[SCAN] ZrNiGe (P4/nmm): density of states within about 0.2 eV of the Fermi level = 0.503 states/eV per atom
[r²SCAN+rVV10] VPd6In (P4/mmm): volume = 15.0 Å³/atom
[r²SCAN+D3(BJ)] C10H8N2 (P2_1/c): electron effective mass = 4.46 m_e
[HSE06] La2LuSn2 (Immm), on the lattice of La2ScSn2: elastic Debye temperature = 253.3 K
[MACE-MPA-0 (machine-learned potential)] W2CoNiAl4 (P4/mmm) (remark: without LO-TO splitting): highest zone-center phonon = 318 cm-1
[PBEsol] Au6CdBi (Pmm2): density of states within about 0.2 eV of the Fermi level = 0.237 states/eV per atom, shear modulus (Hill average) = 19.17 GPa, Young's modulus (Hill average) = 54.73 GPa, Poisson's ratio (Hill average) = 0.427, longitudinal speed of sound in a polycrystal = 3.009 km/s, transverse speed of sound in a polycrystal = 1.072 km/s
[MACE-MPA-0 (machine-learned potential)] Mn3Co2Ni7 (Pmmm), at 12 GPa: volume = 10.8 Å³/atom
[GFN1-xTB (tight binding)] Ga2Al2BP5 (R3m): elastic constant C44 = 36.81 GPa, Poisson's ratio (Hill average) = 0.291, Vickers hardness (empirical estimate) = 5.923 GPa, longitudinal speed of sound in a polycrystal = 6.676 km/s, transverse speed of sound in a polycrystal = 3.624 km/s, elastic Debye temperature = 443.7 K
[vdW-DF2] LiI (P6_3/mmc): shear modulus (Hill average) = 8.39 GPa, Young's modulus (Hill average) = 22.03 GPa, Poisson's ratio (Hill average) = 0.313, longitudinal speed of sound in a polycrystal = 2.833 km/s, transverse speed of sound in a polycrystal = 1.479 km/s [measured: LiI (NaCl structure, Fm-3m): Young's modulus = 27.45 GPa (polycrystal, 298 K, Voigt-Reuss-Hill average of single-crystal constants, from single-crystal elastic constants), longitudinal speed of sound = 2.844 km/s (polycrystal, derived from elastic constants and density, VRH average), transverse speed of sound = 1.609 km/s (polycrystal, derived from elastic constants and density, VRH average); LiI (rock salt, Fm-3m): shear modulus = 10.89 GPa (single crystal, 295 K, Hill average of single-crystal constants, ultrasonic pulse), Poisson's ratio = 0.261 (single crystal, 295 K, Hill average of single-crystal constants, ultrasonic pulse)]
[vdW-DF2] CSe2 (Pa-3): formation energy = 1.47 eV/atom
[PBEsol+DMFT] Cr2Br7Cl (Cm): largest lasting moment of a d shell in the paramagnet = 3.033 μB, largest instantaneous moment of a d shell = 3.260 μB
[r2SCAN] Mg4TeSeS10 (P-1): longest distance from Mg to its first shell of neighbours = 3.113 Å
[SevenNet-l3i5 (machine-learned potential)] Cu3PSe4 (Pmn2_1), +2% uniaxial deformation along [100]: volume = 21.1 Å³/atom [measured: unstrained Cu3PSe4 (Pmn21): volume = 20.39 Å³/atom (diffraction)]
[vdW-DF-cx] SiHBr3 (P6_3), P = 2 GPa: lowest optical phonon at the zone centre (negative if imaginary) = 52.45 cm⁻¹
[vdW-DF-C09] Rh4Co2In2BC (I4/mmm): magnetic moment = 0.10 μB/atom
[r2SCAN] PNbO4 (C2/c) (remark: doubtful: two programs disagree under PBEsol): mean distance from the P site to its 8 nearest neighbours = 2.842 Å
[MACE-MPA-0 (machine-learned potential)] Sr2CaHf3O9 (Pm): volume = 13.6 Å³/atom
[PBE0] Sr3Sb2O8 (R-3m): calculated smallest direct gap = 5.179 eV
[r2SCAN] Y2Pt6Al (C2/m), -0.75% biaxial strain in the (001) plane: volume = 17.9 Å³/atom
[PBEsol] Ag3BiSe4 (Pmn2_1): volume = 27.3 Å³/atom
[r2SCAN] CuC2N3 (Pnma): volume = 13.6 Å³/atom
[r2SCAN] CdO (Pm-3m), P = 6 GPa: density of states within about 0.2 eV of the Fermi level = 0.239 states/eV per atom, mean Fermi velocity = 1.508 10⁵ m/s
[r2SCAN] Pb8S5SeTe2 (P2/m): formation energy = -0.61 eV/atom
[BEEF-vdW] LaCdPS (R-3m) (remark: without LO-TO splitting): highest zone-center phonon = 265 cm-1
[MS-B86bl] DyPtPb (F-43m) (remark: not the ground state): density of states within about 0.2 eV of the Fermi level = 3.168 states/eV per atom, mean Fermi velocity = 1.060 10⁵ m/s, spin polarisation near the Fermi level = -69.34 %, largest spin moment on one atom = 4.680 μB
[PBEsol] B2PAs (R3m), biaxially strained by +1.2% in the (10-10) plane: lowest optical phonon at the zone centre (negative if imaginary) = 177.8 cm⁻¹, mean electronic relative permittivity = 9.675, long-wavelength refractive index (mean over directions) = 3.110
[HSE06] Zn5In2S8 (I-4m2), +0.8% uniaxial deformation along [110]: calculated band gap = 2.64 eV [measured: unstrained Zn5In2S8 (hexagonal): band gap = 2.84 eV]
[PET-OMAD-S (machine-learned potential)] InGa4Al2Sb7 (R3m): volume = 29.5 Å³/atom
[HSE06] stannite-type Cu2CdGeTe4, (001) biaxial strain, ε∥ = +2.4%, ε⊥ = 0: calculated band gap = 0.59 eV
[mTASK] HfZrMoTiO8 (P222), -0.8% uniaxial deformation along [010]: largest spin moment on one atom = 1.774 μB
[HSE06+D3(BJ)] C24H20ClNO2Te2 (P-1): volume = 11.1 Å³/atom
[r²SCAN+D3(BJ)] C3H5N9 (P-1), biaxially strained by +2% in the (001) plane: volume = 9.8 Å³/atom [measured: unstrained C3H5N9 (P-1): volume = 9.92 Å³/atom (150 K, diffraction)]